Simulation summary

* tetragonal ordered AlP0.25As0.25Sb0.5 (space group No. 115): DFT-HSE06 min. optical phonon freq. at Γ (imag. as negative) 65.26 cm⁻¹
* Sr2CaSe3 (space group P-3m1): DFT-r2SCAN D_calc 4.266 g/cm³, mean NN distance 3.067 Å, lattice constant a 4.361 Å, unit-cell edge length c 10.69 Å, avg. NN distance at the Se site (6 neighbors) 3.085 Å
* Cu2As (space group Fm-3m): GAM ΔEf 0.27 eV per atom
* 1T-NbTe2 (space group P-3m1): DFT (LDA) volume per atom 24.8 Å³ per atom [lab value: NbTe2 (C2/m): volume 26.20 Å³/atom (diffraction)]
* monoclinic ordered PbSe0.5S0.5 (space group No. 12): DFT-r2SCAN ω_max(Γ) of the simulation cell 202.8 cm⁻¹
* trigonal Ti5MoC3N3 (space group No. 156): PET-MAD-S 1.6 (machine-learned potential) min. optical phonon freq. at Γ (imag. as negative) 95.41 cm⁻¹
* Mn4ZnSSeTe3 (space group Cm): DFT-r2SCAN (remark: not the ground state) D_calc 4.626 g/cm³, mean NN distance 2.547 Å, lattice constant a 14.34 Å, cell parameter along the b axis 4.267 Å, unit-cell edge length c 10.55 Å, β (conventional cell) 120.0 °
* orthorhombic ordered Mg0.5Cd0.5As2 (space group No. 17), 2 + 2 superlattice: DFT-PBEsol hole conductivity effective mass (directional harmonic mean) 0.210 mₑ, polycrystalline shear modulus in the Voigt-Reuss-Hill approximation 17.64 GPa, Hill-averaged Young's modulus 46.56 GPa, isotropic Poisson ratio (VRH) 0.320, vL (polycrystal) 3.650 km s⁻¹, polycrystalline shear wave velocity 1.879 km s⁻¹
* trigonal NaFeO6Cl (space group No. 149): DFT-r2SCAN maximum local spin moment 1.678 Bohr magnetons
* tetragonal FeAgO4 (space group No. 82): DFT-PBEsol density of electronic states g(E) within roughly 0.2 eV on either side of the Fermi level 0.550 states/eV per atom, spin polarization near the Fermi level 79.89 %, polycrystalline shear modulus in the Voigt-Reuss-Hill approximation 13.55 GPa, Hill-averaged Young's modulus 32.37 GPa, elastic constant C11 67.35 GPa, elastic constant C12 -15.53 GPa
* rhombohedral LiGeP (space group No. 160): BEEF-vdW (remark: without LO-TO splitting) ω_max(Γ) 528 cm⁻¹
* triclinic NbIO4F2 (space group No. 1): HSE06+D3(BJ) electron band mass 1.13 mₑ
* HgAlSF (space group P3m1): r²SCAN+D3(BJ) theoretical lowest direct band-gap energy E_dir 1.966 eV
* Cu2SiS2Se (space group Imm2), on the lattice of Cu2GeS2Se: MN12-SX theoretical lowest direct band-gap energy E_dir 1.319 eV
* rhombohedral LaCuZn2 (space group No. 160): DFT-r2SCAN ΔEf -0.27 eV per atom
* rhombohedral ordered In0.2Ga0.6Al0.2Sb (space group No. 160), +1% biaxial strain in the (0001) plane: DFT-r2SCAN min. optical phonon freq. at Γ (imag. as negative) 31.48 cm⁻¹
* VTaSi (space group P4/nmm): PET-OMAD-S (machine-learned potential) volume per atom 15.2 Å³ per atom
* tetragonal niobium monoarsenide (space group No. 109), +1% biaxial strain in the (110) plane: DFT-r2SCAN lattice constant a 3.467 Å, unit-cell edge length c 11.90 Å, D_calc 7.794 g/cm³, mean NN distance 2.626 Å, shortest As–neighbor distance in the first coordination shell 2.626 Å, longest As bond length in the first coordination shell 2.657 Å [lab value: unstrained NbAs (I41md): a = 3.453, c = 11.672 Å; unstrained NbAs (tetragonal, I41md): density 7.93 g/cm³]
* orthorhombic Mg4SnSe5 (space group No. 71): DFT-HSE06 theoretical lowest direct band-gap energy E_dir 1.679 eV, hole conductivity effective mass (directional harmonic mean) 0.222 mₑ
* Ba2AuO4 (space group I4/mmm): DFT-HSE06 density of electronic states g(E) within roughly 0.2 eV on either side of the Fermi level 0.051 states/eV per atom
* rhombohedral Nb2PdC (space group No. 166): optB88-vdW volume per atom 14.5 Å³ per atom
* rhombohedral SbAl2B2As5 (space group No. 160): DFT-PBEsol ΔEf 0.15 eV per atom
* orthorhombic silicon(IV) oxide (space group No. 72), -3.6% biaxial strain in the (010) plane: DFT-r2SCAN lattice constant a 4.675 Å, cell parameter along the b axis 10.93 Å, unit-cell edge length c 8.608 Å, D_calc 2.721 g/cm³, mean NN distance 1.603 Å, shortest Si–neighbor distance in the first coordination shell 1.599 Å [lab value: unstrained SiO2 (hexagonal quartz-like): density 2.65 g/cm³]
* tetragonal AlGa2PAs2 (space group No. 119): DFT (LDA) volume per atom 21.4 Å³ per atom
* rhombohedral chromium silicon tritelluride (space group No. 148): DFT (LDA) magnetic moment 0.60 μB per atom [lab value: saturation moment per atom 0.56 μB (single crystal, 2 K, vibrating sample magnetometry)]
* hexagonal Hf2GaN (space group No. 194): r²SCAN-L volume per atom 15.4 Å³ per atom
* orthorhombic AlGa4N3O3 (space group No. 25): MS0 electron band mass 0.26 mₑ
* tetragonal TaVCu6Zn4 (space group No. 139), +2.4% shear strain between [110] and [001]: PET-OMAD-S (machine-learned potential) energy relative to the unstrained structure 2.255 meV per atom, τ_shear 2.364 GPa
* AgAlS2 (space group R3m): PET-MAD-S 1.6 (machine-learned potential) ΔEf -0.85 eV per atom
* tetragonal lithium cesium tungstate (space group No. 82): DFT-PBEsol theoretical energy gap 4.83 eV
* trigonal HfRePtSe6 (space group No. 156): rVV10 volume per atom 23.2 Å³ per atom
* tetragonal In4NPSb2 (space group No. 82): DFT-HSE06 volume per atom 26.3 Å³ per atom